compound & symmetry & system & functional & remark & result & lab value \\
\hline
zircon gadolinium orthovanadate & - & - & DFT-HSE06 & - & bulk modulus 130 GPa & bulk modulus = 114.6 GPa (powder, ultrasonic measurements) \\
D022 Pd$_3$Ta & I4/mmm, tetragonal & - & revTPSS & - & cell length a 3.877 Å; unit-cell parameter c 7.954 Å & a = 3.88, c = 7.978 Å (D022) \\
ceria (cerium(IV) oxide) & - & - & DFT-HSE06 & - & theoretical direct gap E$_g$^dir 3.78 eV & smallest direct gap = 3.37 eV (fluorite, powder, diffuse reflectance) \\
infinite-layer NiLaO$_2$ & - & - & PBE+U & - & volume 13.7 Å³/atom & - \\
triclinic thallium antimony disulfide & - & - & DFT-HSE06 & it relaxed far from the starting structure & volume 29.5 Å³/atom & volume = 26.66 Å³/atom (diffraction) \\
chromium difluoride & P2$_1$/c, monoclinic & - & MS2 & - & volume 13.2 Å³/atom & volume = 12.96 Å³/atom (diffraction) \\
delafossite CoPdO2 & R-3m & - & revTPSS & - & single-crystal elastic constant C33 568 GPa; single-crystal elastic constant C44 52.2 GPa; single-crystal elastic constant C66 98.3 GPa & - \\
spinel Ti$_2$LiO$_4$ & - & - & DFT-r2SCAN & - & volume 10.5 Å³/atom & volume = 10.55 Å³/atom (diffraction) \\
C15 Al$_2$Ca & Fd$\bar{3}$m, cubic & - & vdW-DF-cx & - & single-crystal elastic constant C33 118 GPa; single-crystal elastic constant C44 42.7 GPa; single-crystal elastic constant C66 42.7 GPa & - \\
Ba$_3$GeS$_5$ & Pnma, orthorhombic & - & DFT (LDA) & - & formation enthalpy -1.70 eV per atom & - \\
Li$_2$SO$_4$·H$_2$O & P2$_1$, monoclinic & - & vdW-DF-cx & - & volume 10.5 Å³/atom & volume = 10.33 Å³/atom (diffraction) \\
Li3BO3 & P21/c & - & PBE+D3 & - & total (electronic + ionic) dielectric constant 6.8 & static permittivity = 5 (ceramic, approximate value, microwave frequency) \\
CuAl2O4 & Fd-3m & - & revPBE & - & magnetic moment 0.14 μB/atom & - \\
α-cobalt diiodide & P$\bar{3}$m1, trigonal & - & BEEF-vdW & - & cell length a 4.096 Å; unit-cell parameter c 7.008 Å & a = 3.96, c = 6.65 Å (CdI2 type) \\
Fe2Mo3O8 & P63mc & - & LAK & - & formation enthalpy -1.98 eV per atom & - \\
RbCaF3 & Pm-3m & - & DFT-r2SCAN & - & single-crystal elastic constant C33 121 GPa; single-crystal elastic constant C44 20.9 GPa; single-crystal elastic constant C66 20.9 GPa & - \\
FeB-type hafnium monosilicide & - & - & r²SCAN0 & - & cell length a 6.860 Å; b-axis lattice constant 3.762 Å; unit-cell parameter c 5.217 Å & a = 6.889, b = 3.772, c = 5.223 Å (diffraction, on the paper's own axes) \\
calcite-type nickel(II) carbonate & - & - & r²SCANh & - & spin magnetic moment of Ni 1.72 μ_B & ordered moment = 1.9 μB (for Ni, at 4.5 K, by neutron diffraction, on a powder) \\
dreyerite (bismuth orthovanadate) & - & - & PBE0 & - & volume 14.3 Å³/atom & volume = 14.63 Å³/atom (diffraction) \\
cadmium thioindate & Fd$\bar{3}$m, cubic & - & PBE+D3 & - & total (electronic + ionic) dielectric constant 13.3 & static permittivity = 17 \\
rutile ferrous fluoride & - & - & revTPSS & - & cell length a 4.679 Å; unit-cell parameter c 3.339 Å & a = 4.7 Å (tP6) \\
K2NiF4-type distrontium titanate & - & - & MS2 & - & volume 13.6 Å³/atom & volume = 13.58 Å³/atom (diffraction) \\
gallium(III) nitride & - & - & vdW-DF-cx & without LO-TO splitting & top zone-centre optical mode 673 cm⁻¹ & highest zone-centre phonon = 692 cm⁻¹ (300 K, inelastic x-ray scattering) \\
Pb$_5$S$_2$I$_6$ & C2/m, monoclinic & after r2SCAN+rVV10 structural relaxation & evGW0 & - & theoretical direct gap E$_g$^dir 2.88 eV & band gap = 1.73 eV (diffuse reflectance) \\
Sn$_3$HgCs$_2$Se$_8$ & P2$_1$2$_1$2$_1$, orthorhombic & - & revPBE & it relaxed far from the starting structure & formation enthalpy -0.60 eV per atom & - \\
hafnium germanate & I4$_1$/a, tetragonal & - & DFT (LDA) & - & cell length a 4.813 Å; unit-cell parameter c 10.368 Å & a = 4.85, c = 10.5 Å (scheelite) \\
gadolinium lithium fluoride & I4$_1$/a, tetragonal & - & r²SCAN+rVV10, with HSE06's ε∞ & - & total (electronic + ionic) dielectric constant 7.9 & - \\
BaLa2In2S7 & Pbam & - & r²SCANh & - & volume 24.8 Å³/atom & - \\
neighborite (sodium magnesium trifluoride) & - & - & r²SCAN0 & - & theoretical direct gap E$_g$^dir 10.87 eV & - \\
rocksalt zirconium mononitride & - & - & optB88-vdW & - & formation enthalpy -1.96 eV per atom & formation enthalpy = -365.3 kJ/mol, or -1.893 eV/atom (298 K, NIST-JANAF thermochemical tables) \\
Ba2HgS5 & Pnma & - & revPBE+D3 & - & formation enthalpy -1.26 eV per atom & - \\
La5Ge3 & P63/mcm & - & DFT-HSE06 & - & volume 30.8 Å³/atom & - \\